In the lab, Cu2ZnSnSe4 (stannite, I-42m) at ambient pressure shows a density of 5.67 g/cm³ (298 K). In the lab, Cu2ZnSnSe4 (I-42m) at ambient pressure shows a = 5.688, c = 11.338 Å (diffraction).
Task: estimate the DFT (PBEsol) result for Cu2ZnSnSe4 (space group I-42m) (at 2 GPa).
Answer: lattice constant a 5.611 Å, lattice constant c 11.22 Å, density 5.894 g/cm³, mean distance to the nearest neighbour 2.397 Å, shortest distance from Zn to its first shell of neighbours 2.436 Å and longest distance from Zn to its first shell of neighbours 2.436 Å